[PBEsol] ordered Ga0.2Al0.8P0.2As0.8 (100) (space group Imm2), 6.0 Å thick layer: EA = 5.12 eV
[LDA] Sr2SiS4 (space group Ama2), neutral Li interstitial, 28 atoms/cell (remark: doubtful): net magnetic moment of the simulation cell (spin only) = 0.336 μB, largest local spin magnetic moment μ_spin = 0.083 μB
[SOGGA] RuPt2Au (11-20) (space group R-3m), 4.1 Å thick layer: density of states within about 0.2 eV of the Fermi energy = 1.517 states/eV per atom
[PBEsol] MgPt4Pd4 (110) (space group I4/mmm), 11.8 Å thick layer: density of states within about 0.2 eV of the Fermi energy = 1.350 states/eV per atom
[r2SCAN] IrAu2Zn6 (space group C2/m): V/N = 14.6 Å3/atom
[r2SCANh] Ba2WO5 (space group Pnma), Ba-site Ce (site 1 of 2), 1 in every 8 substituted: computed maximum bandgap in the neighbourhood of the Fermi energy = 2.275 eV, computed E_LUMO − E_HOMO = 0.000 eV, largest local spin magnetic moment μ_spin = 0.991 μB [experiment: undoped Ba2WO5 (Pnma): band gap 3.9 eV (powder, UV-vis diffuse reflectance)]
[PET-OMat-S (machine-learned potential)] Sc2Pd3Al (space group P-3m1) (remark: without LO-TO splitting): highest-frequency Γ mode without LO–TO splitting = 252 cm⁻¹
[r2SCAN] Y3InO (space group Pm-3m), Cd substituting for In, 1 in 8: substitution energy E_sub = 0.40 eV
[rev-vdW-DF2] Hf2Ta2C3 (space group P-1), neutral Ta-on-Hf antisite, 35-atom cell, from the pure elements (remark: doubtful: it includes the strain energy of another functional's geometry): formation enthalpy = 0.77 eV
[TPSS] Ti3B2 (space group P4/mbm), Ti-site vanadium (12-fold site), 1 in every 18 substituted: density of states within about 0.4 eV of the Fermi energy = 0.946 states/eV per atom
[HSEsol] ScInZnSe3 (010) (space group P21/m), 3.9 Å thick layer: EA = 3.41 eV
[RS-DDH] NaBaGaF6 (space group P312), neutral F vacancy, 27 atoms/cell: computed maximum bandgap in the neighbourhood of the Fermi energy = 5.755 eV, computed E_LUMO − E_HOMO = 4.428 eV, net magnetic moment of the simulation cell (spin only) = 1 μB, largest local spin magnetic moment μ_spin = 0.152 μB